First-principles data

hybrid DFT (HSE06) predicts that Pb2YNbO6 (C2/m) (+1.6% biaxial strain in the (001) plane) has an a of 10.15 angstrom, a length of lattice vector b of 5.937 angstrom, a c-axis lattice parameter of 5.911 angstrom, a crystallographic density Dx of 7.938 g/cc, an average nearest-neighbour interatomic distance of 2.138 angstrom and a minimum first-shell distance around Y of 2.259 angstrom.
As measured, SeOF2 (Pca21) has a = 5.65, b = 7.46, c = 6.24 Å (diffraction, on the paper's own axes). HSE06+D3 predicts that SeOF2 (Pca21) has an a of 5.564 angstrom, a length of lattice vector b of 7.569 angstrom, a c-axis lattice parameter of 6.254 angstrom, a crystallographic density Dx of 3.353 g/cc and an average nearest-neighbour interatomic distance of 1.672 angstrom.
DFT (r2SCAN) predicts that BeCu2SiTe4 (I-42m) has an a of 5.811 angstrom, a c-axis lattice parameter of 11.90 angstrom, a crystallographic density Dx of 5.572 g/cc and an average nearest-neighbour interatomic distance of 2.517 angstrom.
DFT (r2SCAN) gives AgAl5CuPt (P4mm) ([001] axis strained uniaxially by +1.5%) an a of 2.815 angstrom, a c-axis lattice parameter of 15.22 angstrom, a crystallographic density Dx of 6.904 g/cc, an average nearest-neighbour interatomic distance of 2.678 angstrom, a minimum first-shell distance around Pt of 2.655 angstrom and a longest Pt bond length in the first coordination shell of 2.815 angstrom.
hybrid DFT (HSE06) predicts that C4Ga4Si (P63mc) has an a of 3.298 angstrom, a c-axis lattice parameter of 22.66 angstrom, a crystallographic density Dx of 5.525 g/cc, an average nearest-neighbour interatomic distance of 1.964 angstrom, a minimum first-shell distance around C of 1.882 angstrom and a longest C bond length in the first coordination shell of 2.166 angstrom.
DFT (r2SCAN) gives HfO6TaV2 (R3) (under an applied pressure of 10 GPa) an a of 5.073 angstrom, a c-axis lattice parameter of 14.55 angstrom, a crystallographic density Dx of 8.559 g/cc, an average nearest-neighbour interatomic distance of 2.021 angstrom, a minimum first-shell distance around V of 2.040 angstrom and a longest V bond length in the first coordination shell of 2.105 angstrom.
r²SCAN+D3(BJ) gives Hf3S2SeTaTe5 (Pm) (-1.5% equibiaxial strain in (010)) an a of 8.989 angstrom, a length of lattice vector b of 3.782 angstrom, a c-axis lattice parameter of 9.404 angstrom, a crystallographic density Dx of 7.780 g/cc, an average nearest-neighbour interatomic distance of 2.658 angstrom and a minimum first-shell distance around Ta of 2.594 angstrom.
Experimentally, C28H16S2 (P21/c) has a = 12.339, b = 4.748, c = 16.949 Å (single crystal, 113 K, single-crystal X-ray diffraction, on the paper's own axes). r²SCAN+D3(BJ) predicts that C28H16S2 (P21/c) (under an applied pressure of 4.5 GPa) has an a of 11.81 angstrom, a length of lattice vector b of 4.397 angstrom, a c-axis lattice parameter of 15.45 angstrom, a crystallographic density Dx of 1.813 g/cc, an average nearest-neighbour interatomic distance of 1.188 angstrom and a minimum first-shell distance around S of 1.732 angstrom.
DFT (r2SCAN) predicts that Cu3Ni3Ti2 (R32) has an a of 6.776 angstrom, a c-axis lattice parameter of 7.376 angstrom, a crystallographic density Dx of 7.854 g/cc and an average nearest-neighbour interatomic distance of 2.385 angstrom.
DFT-PBEsol gives Au4Mg3Nb (P4/mmm) an a of 3.090 angstrom, a c-axis lattice parameter of 14.36 angstrom, a crystallographic density Dx of 11.55 g/cc and an average nearest-neighbour interatomic distance of 2.821 angstrom.
DFT-PBE gives AlErFe (Amm2) an a of 8.642 angstrom, a length of lattice vector b of 5.359 angstrom and a c-axis lattice parameter of 9.151 angstrom.
DFT (r2SCAN) gives CsF6Ir (R-3m) ([0001] axis strained uniaxially by +1.5%) an a of 7.970 angstrom, a c-axis lattice parameter of 8.050 angstrom, a crystallographic density Dx of 4.940 g/cc, an average nearest-neighbour interatomic distance of 2.049 angstrom, a minimum first-shell distance around Ir of 1.903 angstrom and a longest Ir bond length in the first coordination shell of 1.903 angstrom.
DFT (r2SCAN) predicts that Ni3Ti (I4/mmm) has an a of 3.563 angstrom, a c-axis lattice parameter of 7.233 angstrom, a crystallographic density Dx of 8.101 g/cc, an average nearest-neighbour interatomic distance of 2.519 angstrom and a shortest interatomic distance involving Ni of 2.519 angstrom.
hybrid DFT (HSE06) gives In2K2S3Te (C2) (+1% equibiaxial strain in (010)) an a of 11.97 angstrom, a length of lattice vector b of 7.169 angstrom, a c-axis lattice parameter of 7.504 angstrom, a crystallographic density Dx of 3.353 g/cc, an average nearest-neighbour interatomic distance of 2.674 angstrom and a minimum first-shell distance around Te of 2.805 angstrom.
DFT (r2SCAN) gives Hg2S4TeZn3 (Imm2) (-0.8% equibiaxial strain in (001)) an a of 3.997 angstrom, a length of lattice vector b of 4.036 angstrom, a c-axis lattice parameter of 29.16 angstrom, a crystallographic density Dx of 6.023 g/cc, an average nearest-neighbour interatomic distance of 2.425 angstrom and a minimum first-shell distance around Te of 2.590 angstrom.
DFT-PBEsol predicts that Co3MnPd (Imm2) (-3.6% equibiaxial strain in (010)) (remark: doubtful) has an a of 2.436 angstrom, a length of lattice vector b of 3.612 angstrom, a c-axis lattice parameter of 12.36 angstrom, a crystallographic density Dx of 10.33 g/cc, an average nearest-neighbour interatomic distance of 2.337 angstrom and a minimum first-shell distance around Mn of 2.311 angstrom.
DFT (r2SCAN) predicts that YWN3 (P21/m) has an a of 5.718 angstrom, a length of lattice vector b of 3.631 angstrom, a c-axis lattice parameter of 7.922 angstrom, a crystallographic density Dx of 6.680 g/cc, an average nearest-neighbour interatomic distance of 1.968 angstrom and a ∠(a, c) of the conventional cell of 107.9 degrees.
DFT (r2SCAN) predicts that BaHg2Sb2Sr (P-3m1) (under an applied pressure of 4 GPa) has an a of 5.100 angstrom, a c-axis lattice parameter of 7.782 angstrom, a crystallographic density Dx of 8.239 g/cc, an average nearest-neighbour interatomic distance of 3.125 angstrom, a minimum first-shell distance around Hg of 2.980 angstrom and a longest Hg bond length in the first coordination shell of 3.360 angstrom.
r²SCAN+rVV10 predicts that Mo2Se8TaV (P3m1) ([11-20] axis strained uniaxially by +1.5%) has an a of 3.359 angstrom, a c-axis lattice parameter of 25.94 angstrom, a crystallographic density Dx of 6.850 g/cc, an average nearest-neighbour interatomic distance of 2.536 angstrom, a minimum first-shell distance around Mo of 2.536 angstrom and a longest Mo bond length in the first coordination shell of 2.550 angstrom.
Experimentally, unstrained PtCoO2 (delafossite, R-3m) has a = 2.82, c = 17.8 Å. DFT (r2SCAN) predicts that PtCoO2 (R-3m) (-2% uniaxial strain along [1-100]) has an a of 2.785 angstrom, a c-axis lattice parameter of 17.85 angstrom, a crystallographic density Dx of 11.72 g/cc, an average nearest-neighbour interatomic distance of 1.912 angstrom, a minimum first-shell distance around Co of 1.882 angstrom and a longest Co bond length in the first coordination shell of 1.894 angstrom.
DFT-PBEsol gives LaHg2Tl (Fm-3m) an a of 7.427 angstrom, a crystallographic density Dx of 12.07 g/cc and an average nearest-neighbour interatomic distance of 3.216 angstrom.
In experiments on HfSiV (P4/nmm), a = 3.662, c = 7.135 Å (PbFCl type). DFT (r2SCAN) predicts that HfSiV (P4/nmm) has an a of 3.645 angstrom, a c-axis lattice parameter of 7.144 angstrom, a crystallographic density Dx of 9.010 g/cc and an average nearest-neighbour interatomic distance of 2.592 angstrom.
DFT (r2SCAN) predicts that AsGa5InSb5 (P3m1) ([0001] axis strained uniaxially by -1.2%) has an a of 4.346 angstrom, a c-axis lattice parameter of 20.96 angstrom, a crystallographic density Dx of 5.556 g/cc, an average nearest-neighbour interatomic distance of 2.607 angstrom, a minimum first-shell distance around Sb of 2.636 angstrom and a longest Sb bond length in the first coordination shell of 2.818 angstrom.
r²SCAN+D3(BJ) gives Hf4S8Te2Zr (C2/m) (under an applied pressure of 2 GPa) an a of 22.08 angstrom, a length of lattice vector b of 3.660 angstrom, a c-axis lattice parameter of 8.861 angstrom, a crystallographic density Dx of 6.329 g/cc, an average nearest-neighbour interatomic distance of 2.549 angstrom and a minimum first-shell distance around Te of 2.842 angstrom.
DFT (r2SCAN) predicts that Y4Po3Te (Pm-3m) has an a of 6.294 angstrom, a crystallographic density Dx of 7.392 g/cc and an average nearest-neighbour interatomic distance of 3.147 angstrom.
DFT (r2SCAN) predicts that Ag2Cu4Pt (Imm2) has an a of 2.762 angstrom, a length of lattice vector b of 3.602 angstrom, a c-axis lattice parameter of 19.40 angstrom, a crystallographic density Dx of 11.44 g/cc, an average nearest-neighbour interatomic distance of 2.578 angstrom and a minimum first-shell distance around Ag of 2.649 angstrom.
DFT (r2SCAN) predicts that GeN2Ti4 (Cmcm) has an a of 3.189 angstrom, a length of lattice vector b of 10.21 angstrom, a c-axis lattice parameter of 10.63 angstrom, a crystallographic density Dx of 5.608 g/cc and an average nearest-neighbour interatomic distance of 2.153 angstrom.
DFT-PBEsol predicts that FeHfZn4 (F-43m) has an a of 6.905 angstrom, a crystallographic density Dx of 10.00 g/cc and an average nearest-neighbour interatomic distance of 2.573 angstrom.
DFT-PBEsol predicts that Fe6SnSi (P4/mmm) (+2.4% uniaxial strain along [110]) has an a of 4.007 angstrom, a c-axis lattice parameter of 5.933 angstrom, a crystallographic density Dx of 8.403 g/cc, an average nearest-neighbour interatomic distance of 2.457 angstrom, a minimum first-shell distance around Fe of 2.420 angstrom and a longest Fe bond length in the first coordination shell of 2.966 angstrom.
DFT-PBEsol gives FeMnNi4Pd2 (P4/mmm) (-0.5% equibiaxial strain in (001)) an a of 3.623 angstrom, a c-axis lattice parameter of 7.249 angstrom, a crystallographic density Dx of 9.744 g/cc, an average nearest-neighbour interatomic distance of 2.547 angstrom, a minimum first-shell distance around Ni of 2.542 angstrom and a longest Ni bond length in the first coordination shell of 2.583 angstrom.
DFT (r2SCAN) predicts that AgMoNb2Ru4 (P4/mmm) has an a of 4.373 angstrom, a crystallographic density Dx of 10.74 g/cc, an average nearest-neighbour interatomic distance of 2.693 angstrom, a minimum first-shell distance around Mo of 2.673 angstrom and a longest Mo bond length in the first coordination shell of 2.673 angstrom.
r²SCAN+D3(BJ) predicts that Pt3Se4Te2 (Cm) (under an applied pressure of 4.5 GPa) has an a of 11.72 angstrom, a length of lattice vector b of 3.827 angstrom, a c-axis lattice parameter of 8.186 angstrom, a crystallographic density Dx of 10.47 g/cc, an average nearest-neighbour interatomic distance of 2.546 angstrom and a minimum first-shell distance around Pt of 2.499 angstrom.